First-principles data

Task: estimate the SCAN result for AgAlGeO4 (I-4) (+2.4% biaxial strain in the (001) plane).
Answer: theoretical band gap 1.22 eV

Task: estimate the DFT-PBEsol result for La5AgS8 (I-4).
Answer: lattice constant a 8.539 Å, lattice constant c 8.658 Å, density 5.571 g/cm³ and mean distance to the nearest neighbour 2.847 Å

Q: What does DFT-HSE06 give for TiTaO4 (P2/c)?
A: The largest spin moment on one atom is 0.870 μB.

Task: estimate the DFT-HSE06 result for orthorhombic InWN₃ (#26).
Answer: theoretical band gap 1.73 eV

Q: What does DFT-r2SCAN give for YRu4Pb6 (I-42m) (on the lattice of YRu4Sn6)?
A: The mean distance to the nearest neighbour is 2.658 Å and the mean distance from the Pb site to its 4 nearest neighbours is 2.689 Å.

Q: What does DFT-PBEsol give for hexagonal MgSc₂N (#194) ((0001) plane strained biaxially by +3%)?
A: The volume is 18.3 Å³/atom.

Q: What does DFT-r2SCAN give for trigonal Y₂CN₂O₂ (#164)?
A: The volume is 13.9 Å³/atom.

Task: estimate the rVV10 result for C4H6N2Se2Ge (Pmmn) (remark: doubtful: it relaxed to a cell whose proportions differ from the given one's by over 8%).
Answer: energy of formation 0.02 eV/atom

Q: What does DFT-r2SCAN give for double perovskite LiLa₂RuO₆ (+2% uniaxial strain parallel to [100])?
A: The largest spin moment on one atom is 2.020 μB, the energy relative to the unstrained cell is 2.194 meV/atom and the uniaxial stress, positive in tension is 3.057 GPa.
Experimentally, unstrained LiLa2RuO6 (P21/c) has an ordered moment of 2.2 μB (powder, for Ru, neutron diffraction).

Task: estimate the DFT-PBEsol result for Cr2CuN (Pmmn).
Answer: energy of formation -0.22 eV/atom

Q: What does rVV10 give for triclinic TaVTi₂Se₈ (#2)?
A: The density of states within about 0.4 eV of the Fermi level is 0.532 states/eV per atom, the spin polarisation near the Fermi level is 34.21 % and the largest spin moment on one atom is 1.352 μB.

Task: estimate the LAK result for orthorhombic TiMo₂TaSi₄ (#25) ((100) plane strained biaxially by +1.2%) (remark: doubtful).
Answer: density of states within about 0.2 eV of the Fermi level 0.382 states/eV per atom